Calculated properties

Within DFT-PBE, orthorhombic ordered Sn$_{0.5}$Si$_{0.5}$O$_2$ [No. 65] (-1.6% isotropic strain within the (100) plane) is found to have a computed electronic band gap of 2.03 eV.
Within HSE06@PBE, tetragonal SnSr$_2$GeF$_8$ [No. 99] (with the lattice vectors of Ba$_2$SnGeF$_8$) is found to have a computed electronic band gap of 4.88 eV.
rhombohedral TaBiBa$_2$O$_6$ [No. 148] (+1.6% isotropic strain within the (10-10) plane) was studied in DFT-PBEsol (remark: doubtful: the cells may differ in a second way, such as a distortion that only some of them made, so their differences needn't come from the stated change), where its computed electronic band gap equals 2.34 eV. In the lab, TaBiBa2O6 (R-3) shows a band gap of 3.2 eV (film, 40 nm, optical absorption).
Within vdW-DF, TiVO4 [Imm2] is found to have a computed electronic band gap of 0.00 eV.
A-type Y$_2$O$_3$ was studied in HSE06@PBE, where its computed electronic band gap equals 5.96 eV. Experiment gives Y2O3 (cubic, Ia-3) a band gap of 5.6 eV.
MgZnO2 [R3m] (+1.6% biaxial strain in the (0001) plane, other dimensions held) was studied in HSE06@PBE, where its computed electronic band gap equals 3.36 eV. As measured, Mg0.5Zn0.5O (alloy) has a band gap of 4.5 eV (film, metastable solid solution).
δ3-MoN (+2.4% isotropic strain within the (0001) plane) was studied in DFT (r2SCAN), where its computed electronic band gap equals 0.00 eV. In experiments on unstrained MoN (P63mc), the band gap is 0 eV (a metal, no gap).
orthorhombic ordered W$_{0.5}$Mo$_{1.5}$N [No. 25] was studied in DFT (r2SCAN), where its computed electronic band gap equals 0.00 eV.